LaAlF6 (space group Fm-3m) was studied in r2SCAN meta-GGA, where its lowest Γ-point phonon frequency excluding acoustic modes (imaginary reported as negative) equals -27.23 cm-1, its direction-averaged optical dielectric constant equals 1.905, its long-wavelength index of refraction (isotropic average) equals 1.380 and its optical anisotropy Δn (n_e − n_o) equals 0.000.
Y2ZrCu3 (space group P-3m1) was studied in DFT (PBEsol), where its elastic constant C33 equals 130.4 GPa, its elastic constant C44 equals 29.08 GPa, its direction-averaged Drude plasma frequency equals 3.968 eV, its Drude ħω_p (ab-plane component) equals 4.167 eV, its Drude plasma energy ħω_p along the c axis equals 3.535 eV and its bulk resistivity × MFP, directional mean equals 10.75 10⁻¹⁶ Ω m².
Within r2SCAN meta-GGA, CoSi (space group Pnma) (+1% uniaxial strain along [010]) is found to have an atomic volume of 11.4 Å3/atom.
KScPo2 (space group P6_3/mmc) was studied in DD-RSH-CAM, where its calculated band gap equals 1.29 eV.
IrPdSi (space group F-43m) was studied in PET-OMAD-S (machine-learned potential), where its VRH shear modulus G equals 79.85 GPa, its Hill-averaged Young's modulus equals 213.7 GPa, its elastic constant C11 equals 397.3 GPa, its elastic constant C12 equals 131.4 GPa, its elastic constant C44 equals 56.03 GPa and its Poisson's ratio (Voigt–Reuss–Hill average) equals 0.338.
Within DFT (PBEsol), Ti3Ru4Cu (space group R-3m) is found to have an electrical resistivity at 300 K of 32.1 μΩ·cm.
Within GAM, In5SnSb3Te (space group P1) (-3.6% uniaxial strain along [010]) (remark: without LO-TO splitting) is found to have an ω_max(Γ) of 168 cm-1.
Within HSEsol, VTiRh6 (space group P4/mmm) is found to have a calculated band gap of 0.00 eV.
Zn2CdAl3Bi3Te3 (space group Cm) was studied in r2SCAN meta-GGA, where its directionally averaged hole effective mass (harmonic mean) equals 0.092 m₀, its max. Γ phonon freq. (computed cell) equals 299.6 cm-1 and its mixing energy relative to CdAlBiTe and ZnAlBiTe in the R3m structure equals -1.301 meV per atom.
RbAsSe3 (space group Immm) was studied in HSE06 hybrid DFT, where its D_calc equals 3.793 g/cm3, its average nearest-neighbor distance ⟨d_NN⟩ equals 2.580 Å, its a-axis lattice constant equals 7.533 Å, its b-axis length equals 9.151 Å, its cell parameter along the c axis equals 10.09 Å and its mean As–neighbor distance (4 nearest neighbors) equals 2.328 Å.
Zn3In (space group I4/mmm) (on the lattice of Pd3In) was studied in r2SCAN+SOC, where its DOS near E_F (about ±0.2 eV) equals 0.271 states/eV per atom.
Within DFT-LDA, Zr2PtPdGa2 (space group P-6m2) is found to have a DOS near E_F (about ±0.2 eV) of 0.541 states/eV per atom.
Within DFT (PBEsol), Ba2SnPbO6 (space group Fm-3m) is found to have an enthalpy of formation of -2.02 eV atom⁻¹.
delta′-NbN (space group P63/mmc) (+0.8% uniaxial strain along [0001]) was studied in r2SCAN+rVV10, where its atomic volume equals 10.7 Å3/atom. Measurements on unstrained NbN (P63/mmc) find a volume of 10.55 Å³/atom (diffraction).
InAl2P2As (space group P3m1) was studied in WC, where its electron effective mass m* equals 0.33 m₀.
LaIn2Ge2 (space group P-3m1) was studied in MACE-MPA-0 (machine-learned potential), where its VRH shear modulus G equals 19.07 GPa, its Hill-averaged Young's modulus equals 51.31 GPa, its elastic constant C11 equals 83.96 GPa, its elastic constant C12 equals 41.94 GPa, its elastic constant C13 equals 40.19 GPa and its elastic constant C33 equals 85.95 GPa.
rhombohedral KNbO3 (space group R3m) (-1% biaxial strain in the (11-20) plane) was studied in GW (G₀W₀@HSE06), where its calculated band gap equals 3.90 eV.
KAgTe (space group P-6m2) was studied in DFT (PBEsol), where its lowest Γ-point phonon frequency excluding acoustic modes (imaginary reported as negative) equals 58.00 cm-1.
Within TM, TaPt3 (space group Pm-3m) is found to have an atomic volume of 15.5 Å3/atom. In the lab, TaPt3 (Pmmn) shows a volume of 15.39 Å³/atom (diffraction).
Sr2CaInO (space group P4/mmm) was studied in DFT (PBEsol), where its atomic volume equals 25.7 Å3/atom.
Ta2AgAl5 (space group P4/mmm) was studied in HSE06 hybrid DFT, where its DOS near E_F (about ±0.2 eV) equals 0.417 states/eV per atom.
Within r2SCAN meta-GGA, Ga3AsSb2 (space group Imm2) (remark: without LO-TO splitting) is found to have an ω_max(Γ) of 254 cm-1.
Within r2SCAN+rVV10, Li2TlInI4 (space group P2/m) is found to have an atomic volume of 33.5 Å3/atom.
Within HISS, In5Sb3As2 (space group C2) is found to have an electron effective mass m* of 0.04 m₀.
Within TASK, LuGaO3 (space group R32) is found to have an electron effective mass m* of 0.38 m₀.
MnCr2Se4 (space group P-1) (-3% biaxial strain in the (001) plane, other dimensions held) was studied in DFT (PBEsol), where its total magnetic moment per atom equals 0.00 Bohr magnetons per atom.
Within DFT (PBEsol), Ge3P4 (space group P-43m) is found to have a VRH shear modulus G of 43.41 GPa, a Hill-averaged Young's modulus of 105.0 GPa, an elastic constant C11 of 104.4 GPa, an elastic constant C12 of 37.94 GPa, an elastic constant C44 of 51.89 GPa and a Poisson's ratio (Voigt–Reuss–Hill average) of 0.209.
Within DD-r2SCANH, InVO4-III (-1.6% uniaxial strain along [100]) is found to have a calculated band gap of 5.93 eV.
Within r2SCAN meta-GGA, CaMgSe2 (space group P4/mmm) is found to have an atomic volume of 23.6 Å3/atom.
Within DFT-LDA, Ca2MgPAs (space group Cmc2_1) (+1.6% biaxial strain in the (010) plane) is found to have an energy difference ΔE with respect to the unstrained lattice of 3.712 meV per atom and an average in-plane stress (tensile positive) of 1.618 GPa.
LiTaIrAl (space group F-43m) (at 12 GPa) was studied in PBEsol+D3(BJ)-ATM (remark: doubtful), where its direction-averaged optical dielectric constant equals 20.92 and its long-wavelength index of refraction (isotropic average) equals 4.574.
In3AlAs2Sb2 (space group Cmm2) (+1% uniaxial strain along [010]) was studied in r2SCAN meta-GGA (remark: without LO-TO splitting), where its ω_max(Γ) equals 308 cm-1.